First-principles data

Within GGA-PBE, MgMnO2(OH)2 (C2/m) is found to have a V/N of 9 A^3/atom.
tetragonal VKRb2Cl5 (P4/mmm) was studied in r2SCAN+rVV10, where its V/N equals 29 A^3/atom.
Within GGA-PBE, monoclinic ScKSi2O6 (C2/c) is found to have a V/N of 12 A^3/atom.
Within r2SCAN+rVV10, Tl2Cd3Se4 (P-4m2) is found to have a V/N of 29 A^3/atom.
Within r2SCAN+rVV10, orthorhombic AuAg2Cl4 (Cmmm) is found to have a V/N of 23 A^3/atom.
rhombohedral SnLi7 (R-3m) was studied in GGA-PBE, where its V/N equals 19 A^3/atom.
Within r2SCAN+rVV10, monoclinic Rb2OHBr (P2_1/m) is found to have a V/N of 25 A^3/atom.
Within GGA-PBE, rhombohedral Rh3Ni6CaLi2 (R-3m) is found to have a V/N of 14 A^3/atom.
Within GGA-PBE, LaMnGe (P4/nmm) is found to have a V/N of 22 A^3/atom.
monoclinic TaZrLuO6 (Cm) was studied in HSE, where its V/N equals 12 A^3/atom.
monoclinic sodium aluminum tetrafluoride (NaAlF4) (P2/c) was studied in r²SCAN, where its V/N equals 12 A^3/atom. Measurements on NaAlF4 (Cmcm) find a volume of 11.86 Å³/atom (293 K, diffraction).
monoclinic Al2Li2SeSCl4 (Cc) was studied in r2SCAN+rVV10, where its V/N equals 23 A^3/atom.
Within r²SCAN, orthorhombic FeZrH3 (Cmcm) is found to have a V/N of 8 A^3/atom.
monoclinic OsFeCaSrO6 (P2_1) was studied in r²SCAN, where its V/N equals 12 A^3/atom.
tetragonal TiMgSrO4 (P4/nbm) was studied in r²SCAN, where its V/N equals 16 A^3/atom.
Within r²SCAN, orthorhombic AgK2Sb (Cmcm) is found to have a V/N of 34 A^3/atom. In experiments on AgK2Sb (C2221), the volume is 33.97 Å³/atom (diffraction).